How well do first-principles methods describe Li2U3O7(PO4)2 (I41/amd)?

Volume
- calculated, r2SCAN meta-GGA: 14.65 Å³/atom
- expt.: 14.39 Å³/atom (diffraction)